Simulation summary

SnO2 (space group I4/m)
functional: r²SCAN
net magnetic moment μ: 0.00 μ_B/atom

TaMn (space group P4/nmm)
functional: r²SCAN
shear modulus: 63 GPa
Young's modulus E: 164 GPa

Ga2SiS5 (space group C2/m)
functional: r2SCAN+rVV10
mean atomic volume: 22.7 Å3/atom

Cu3MoO3 (space group C2/m), no spin
functional: r²SCAN
mass density: 6.27 g/cc
atomisation energy per atom: 4.84 eV atom⁻¹
electronic density of states at the Fermi level N(E_F): 0.173 per eV per atom

(210)-oriented TiFeIrSi surface (space group F-43m)
functional: r²SCAN
work function Φ: 4.19 eV

(010)-oriented orthorhombic perovskite CaIrO3 surface
functional: r²SCAN
surface energy σ: 1.42 J/m2

SrCr2As2 (space group P-3m1)
functional: r²SCAN
mean atomic volume: 23.1 Å3/atom

Mg2MnRuN4 (space group P2_1/m)
functional: r²SCAN
decomposition energy (negative if stable): 37 meV atom⁻¹
atomisation energy per atom: 4.60 eV atom⁻¹

YCu2Si (space group Cmcm)
functional: r²SCAN
mass density: 6.01 g/cc
decomposition energy (negative if stable): 16 meV atom⁻¹
atomisation energy per atom: 4.68 eV atom⁻¹
electronic density of states at the Fermi level N(E_F): 0.39 per eV per atom

ZnTiN2 (space group Cc)
functional: r²SCAN
mean atomic volume: 12.0 Å3/atom

Y2O2(CN2) (space group Fmmm)
functional: r²SCAN
formation enthalpy: -2.32 eV atom⁻¹

Mo9Si (space group P2/m)
functional: r²SCAN
mean atomic volume: 15.4 Å3/atom

BaTeO2(SO4) (space group P1)
functional: r²SCAN
mass density: 4.54 g/cc
decomposition energy (negative if stable): 98 meV atom⁻¹
atomisation energy per atom: 4.59 eV atom⁻¹

BaMnSc2S5 (space group Pbam)
functional: r²SCAN
mean atomic volume: 22.5 Å3/atom

Ge2MoN4 (space group P2_1/m)
functional: r²SCAN
mean atomic volume: 13.0 Å3/atom

KTlHfTiTe4 (space group P2/m)
functional: r²SCAN
maximum local moment m_max: 1.36 μ_B
magnetization: 0.00 T
unsigned degree of spin polarisation at E_F: 5 %
FM stabilisation energy against the most favourable competing order: -5 meV per magnetic atom

AuHfTiO5 (space group Cmmm)
functional: r2SCAN+U
mass density: 8.16 g/cc
decomposition energy (negative if stable): 67 meV atom⁻¹

B3 CaO
functional: r²SCAN
mean atomic volume: 17.7 Å3/atom
experimental value: CaO (Fm-3m): volume 13.92 Å³/atom (300 K, diffraction)

La7B (space group R-3m)
functional: r²SCAN
maximum local moment m_max: 0.28 μ_B
magnetization: 0.00 T
unsigned degree of spin polarisation at E_F: 0.00 %

MnTcO3 (space group R32)
functional: HSE06
net magnetic moment μ: 0.00 μ_B/atom

PtZn2 (space group P-6m2), no spin
functional: r²SCAN
mass density: 12.35 g/cc
atomisation energy per atom: 3.27 eV atom⁻¹
electronic density of states at the Fermi level N(E_F): 0.238 per eV per atom

AlNb2O6 (space group P4_2/mnm), u: 2.0, j: 0.48, double counting: following, bands: r2scan, kelvin: 600
functional: r2SCAN+DMFT at 600 K with U = 2 eV and J = 0.48 eV, paramagnetic
charge gap of the paramagnetic DMFT solution: 0.0 eV
maximum instantaneous local moment along a single axis (DMFT): 1.39 μ_B

CaNiC (space group P21/m), no spin
functional: r²SCAN
formation enthalpy: -0.06 eV atom⁻¹

L21 Co2MnAl
functional: r²SCAN
formation enthalpy: -0.36 eV atom⁻¹
experimental value: Co2MnAl (alloy, Pm-3m): formation enthalpy -110.4 kJ/mol, or -0.2861 eV/atom (298 K, high-temperature direct synthesis calorimetry)